DFT results

With PBE, we obtain for 2H-SiC (P6_3mc, No. 186) an isotropic shear modulus μ (Hill approximation) of 184.2 GPa, a modulus of elasticity (Hill average) of 429.1 GPa, an energy per atom referenced to the R3m structure of 3.39 meV atom⁻¹, a Hill-averaged Poisson ratio of 0.165 and a Vickers hardness (empirical model) of 27.81 GPa. When SiC (phase not stated) is measured, the shear modulus is 181 GPa (ceramic, 99.99% pure), the Young's modulus is 480 GPa (whisker) and the Vickers hardness is 2600 kgf/mm². When SiC (α (mainly 6H), P63mc) is measured, the Poisson's ratio is 0.16 (ceramic, hot-pressed, Al-based sintering aid, ultrasonic wave speeds).

Calculations on Ni3FeAgLiO8 (R3m, No. 160) with PBEsol yield a magnetic moment per atom of 0.02 μB per atom.

With PBEsol, we obtain for anatase TiO2 (ε_biax = -3% in the (110) plane, all other strains zero) a calculated minimum vertical band gap of 2.445 eV. In the lab, unstrained TiO2 (anatase, I41/amd) shows a smallest direct gap of 3.5 eV.

Calculations on In4PAs3 (R3m, No. 160) (+4.5% (0001) biaxial strain) with LAK yield a cell volume per atom of 31.1 Å³/atom.

With PBE, we obtain for BaSrTi2O6 (Amm2) a cell volume per atom of 12.9 Å³/atom.

With PBE, we obtain for Zn2MgTe3 (P-4m2, No. 115) ([100]–[001] shear strain: +4.5%) a CBM effective mass of 0.12 mₑ.

Calculations on Ta2AlLuSe8 (Cm, No. 8) with PBE yield a cell volume per atom of 26.8 Å³/atom.

Calculations on CoRh6Mn5C3 (Pmma, No. 51) with PBE yield a calculated band gap on the k-point mesh, which may exceed the true gap (0 if below 0.1 eV) of 0.00 eV.

Calculations on HgCd4Se5 (P3m1, No. 156) (+2.4% (0001) biaxial strain) with PBEsol yield a cell volume per atom of 29.2 Å³/atom.

With WC, we obtain for HfTiCN (P4/mmm, No. 123) (+2.25% (001) biaxial strain) a cell volume per atom of 11.2 Å³/atom.

Calculations on LuKS2 (R-3m, No. 166) with PET-MAD-S 1.6 (machine-learned potential) yield a cell volume per atom of 24.5 Å³/atom. Experimentally, it has a volume of 24.61 Å³/atom (301 K, diffraction).

Calculations on InPO4 (Pnma, No. 62) (+2.4% uniaxial deformation along [010], cell otherwise fixed) with PET-OMAD-S (machine-learned potential) yield a strain-induced change in total energy of 3.474 meV atom⁻¹ and a uniaxial stress σ (positive in tension) of 3.598 GPa.

Calculations on Cd5S3SeTe (Imm2, No. 44) with PBE yield a longest S–neighbour distance in the first coordination sphere of 2.598 Å.

Calculations on CrH2 (Fm-3m, No. 225) with LDA (remark: not the ground state) yield a cell volume per atom of 5.4 Å³/atom.

Calculations on InB3P4 (P-43m, No. 215) with PET-OMAD-S (machine-learned potential) yield a formation energy per atom of 0.02 eV per atom.

With WC, we obtain for 2H-WS2 (remark: doubtful: it includes the strain energy of another functional's geometry) an energy per atom referenced to the R3m structure of -1.35 meV atom⁻¹.